DFT results

According to r2SCAN+U, RbCuCoF<sub>6</sub> (P1) has a cell volume per atom of 14.9 Å^3/atom. At the r2SCAN+U level, CaCrO3 (P4/mbm) shows a cell volume per atom of 10.5 Å^3/atom. According to DFT (r2SCAN), Mn<sub>2</sub>SiC (P6<sub>3</sub>/mmc) has a cell volume per atom of 10.6 Å^3/atom. According to r2SCAN+rVV10, TaIr (P4/mmm) has a cell volume per atom of 15.7 Å^3/atom. When TaIr (Pmma) is measured, the volume is 15.47 Å³/atom (diffraction). According to DFT (r2SCAN), V2FeRuAs2 (P21/m) has a cell volume per atom of 14.1 Å^3/atom. At the DFT (r2SCAN) level, CaTi<sub>2</sub>VN<sub>4</sub> (P2/c) shows a cell volume per atom of 10.3 Å^3/atom. At the DFT (r2SCAN) level, sinhalite (MgAlBO<sub>4</sub>) shows a cell volume per atom of 8.7 Å^3/atom. When it is measured, the volume is 8.66 Å³/atom (diffraction). At the DFT (r2SCAN) level, Mo<sub>2</sub>O<sub>5</sub> (Cmmm) shows a cell volume per atom of 13.1 Å^3/atom. According to DFT (r2SCAN), CeMnNi<sub>4</sub> (F-43m) has a cell volume per atom of 13.8 Å^3/atom. At the DFT (r2SCAN) level, LiSc<sub>2</sub>TaN<sub>4</sub> (Pbca) shows a cell volume per atom of 11.1 Å^3/atom. At the r2SCAN+rVV10 level, Bi2CuInO6 (Pbam) shows a cell volume per atom of 13.8 Å^3/atom. At the DFT (r2SCAN) level, MoMnCo<sub>2</sub> (P3m1) shows a cell volume per atom of 12.5 Å^3/atom. According to r2SCAN+rVV10, LaAlSiS<sub>5</sub> (P2<sub>1</sub>2<sub>1</sub>2<sub>1</sub>) has a cell volume per atom of 21.3 Å^3/atom. According to DFT (r2SCAN), YMo2Mn (I4/mmm) has a cell volume per atom of 18.6 Å^3/atom. At the DFT (r2SCAN) level, Zn<sub>5</sub>O<sub>4</sub> (P1) shows a cell volume per atom of 12.3 Å^3/atom. At the r2SCAN+rVV10 level, ScSb3Te6 (P21/c) shows a cell volume per atom of 32.5 Å^3/atom. At the rev-vdW-DF2 level, S (R-3m) shows a cell volume per atom of 23.9 Å^3/atom. Measurements on S (Fddd) find a volume of 25.76 Å³/atom (298 K, diffraction). At the DFT (r2SCAN) level, Hf<sub>4</sub>Mo<sub>4</sub>N<sub>3</sub> (P4/mmm) shows a cell volume per atom of 14.0 Å^3/atom. According to DFT (r2SCAN), V2Cr4Ga3N3 (Cmcm) has a cell volume per atom of 11.7 Å^3/atom. At the r2SCAN+U level, Gd2Mn2O7 (Imma) shows a cell volume per atom of 11.3 Å^3/atom. According to r2SCAN+U+rVV10, SnV<sub>2</sub>O<sub>5</sub> (C2/c) has a cell volume per atom of 11.1 Å^3/atom. At the r2SCAN+U level, Na14Cu2Os7Ta9O48 (R-3) shows a cell volume per atom of 11.4 Å^3/atom. At the r2SCAN+U level, NiRh<sub>2</sub>O<sub>4</sub> (Imma) shows a cell volume per atom of 11.0 Å^3/atom. At the DFT (r2SCAN) level, LaAlO<sub>3</sub> (C2/c) shows a cell volume per atom of 14.8 Å^3/atom. In the lab, LaAlO3 (Pm-3m) shows a volume of 11.11 Å³/atom (diffraction).